Computed values

[SevenNet-0 (machine-learned potential)] AlB4N5 [R3m] (remark: without LO-TO splitting): highest Γ-point phonon frequency = 1252 1/cm
[PBEsol+D3(BJ)] wurtzite AlAs (remark: without LO-TO splitting): highest Γ-point phonon frequency = 370 1/cm [experiment: AlAs (zinc blende, F-43m): highest zone-centre phonon 363 cm⁻¹ (Raman)]
[r2SCAN meta-GGA] Mg2ZnO3 [No. 164], uniaxial [0001] strain of -0.8% (remark: without LO-TO splitting): highest Γ-point phonon frequency = 638 1/cm
[SevenNet-0 (machine-learned potential)] PbSnMoO6 [No. 149] (remark: without LO-TO splitting): highest Γ-point phonon frequency = 695 1/cm
[PET-OMat-S (machine-learned potential)] MoSiC2 [No. 156] (remark: without LO-TO splitting): highest Γ-point phonon frequency = 783 1/cm
[DFT (PBE)] TaNiSi [F-43m] (remark: without LO-TO splitting): highest Γ-point phonon frequency = 297 1/cm
[DFT (PBE)] CdZnSe2 [Pmc21] (remark: without LO-TO splitting): highest Γ-point phonon frequency = 202 1/cm
[r2SCAN meta-GGA] Zn2SeTe [R3m] (remark: without LO-TO splitting): highest Γ-point phonon frequency = 210 1/cm
[PET-OMat-S (machine-learned potential)] RuCoNi2Al4 [No. 47] (remark: without LO-TO splitting): highest Γ-point phonon frequency = 422 1/cm
[PET-OMAD-S (machine-learned potential)] CsLi3S2 [No. 164] (remark: without LO-TO splitting): highest Γ-point phonon frequency = 662 1/cm
[DFT (PBEsol)] 4H-SiC, under 12 GPa pressure (remark: without LO-TO splitting): highest Γ-point phonon frequency = 955 1/cm [experiment: SiC (3C (zinc blende), F-43m) at ambient pressure: highest zone-centre phonon 797.5 cm⁻¹ (292 K, FTIR reflectance)]
[SevenNet-l3i5 (machine-learned potential)] PtCdSi [No. 216] (remark: without LO-TO splitting): highest Γ-point phonon frequency = 170 1/cm
[rVV10] InGaSe2 [No. 160], under 2 GPa pressure (remark: without LO-TO splitting): highest Γ-point phonon frequency = 259 1/cm
[DFT (PBEsol)] CdZn3S4 [No. 156], in the unit cell of MgZn3S4 (remark: without LO-TO splitting): highest Γ-point phonon frequency = 356 1/cm
[MACE-MPA-0 (machine-learned potential)] NiFe [Pm-3m] (remark: without LO-TO splitting): highest Γ-point phonon frequency = 199 1/cm
[PBE+D3(BJ)] W2S3Se [No. 156], -1% isotropic strain within the (0001) plane (remark: without LO-TO splitting): highest Γ-point phonon frequency = 435 1/cm
[DFT (PBEsol)] hexagonal Na3Sb, +1.5% isotropic strain within the (0001) plane (remark: without LO-TO splitting): highest Γ-point phonon frequency = 203 1/cm
[PET-OMAD-S+D3(BJ) (machine-learned potential)] CuPt-ordered In2PAs [R3m] (remark: without LO-TO splitting): highest Γ-point phonon frequency = 316 1/cm
[MACE-MPA-0 (machine-learned potential)] KTiZr2O6 [No. 123] (remark: without LO-TO splitting): highest Γ-point phonon frequency = 816 1/cm
[DFT (PBEsol)] TiSiC2 [R3m] (remark: without LO-TO splitting): highest Γ-point phonon frequency = 753 1/cm
[PET-MAD-S 1.6 (machine-learned potential)] InGa5Al2P8 [No. 8] (remark: without LO-TO splitting): highest Γ-point phonon frequency = 453 1/cm
[rigid-ion Morse (force field)] Sc2ZrSiO7 [No. 36] (remark: without LO-TO splitting): highest Γ-point phonon frequency = 1084 1/cm
[PET-OMat-S (machine-learned potential)] Fe2CoPd [No. 10] (remark: without LO-TO splitting): highest Γ-point phonon frequency = 283 1/cm
[PET-OMat-S (machine-learned potential)] In2YAlN4 [No. 6] (remark: without LO-TO splitting): highest Γ-point phonon frequency = 640 1/cm
[PET-OMat-S (machine-learned potential)] Mn3Co3Ga2N2 [No. 47] (remark: without LO-TO splitting): highest Γ-point phonon frequency = 688 1/cm
[PET-OMat-S+D3(BJ) (machine-learned potential)] CsRbGa2BrCl5 [No. 44] (remark: without LO-TO splitting): highest Γ-point phonon frequency = 246 1/cm
[DFT (PBEsol)] Sn2GeSiO8 [No. 82] (remark: without LO-TO splitting): highest Γ-point phonon frequency = 847 1/cm
[PBE+D3(BJ)] Rb4PF [No. 187] (remark: doubtful; without LO-TO splitting): highest Γ-point phonon frequency = 192 1/cm
[DFT (PBEsol)] Mg2SeS [No. 186] (remark: without LO-TO splitting): highest Γ-point phonon frequency = 385 1/cm
[PET-OMAD-S (machine-learned potential)] Sn2Si3Ge5 [No. 160] (remark: without LO-TO splitting): highest Γ-point phonon frequency = 378 1/cm
[DFT (PBEsol)] Al6P5N [No. 157] (remark: without LO-TO splitting): highest Γ-point phonon frequency = 603 1/cm
[Stillinger-Weber (force field)] Hg2SSe [No. 115] (remark: without LO-TO splitting): highest Γ-point phonon frequency = 338 1/cm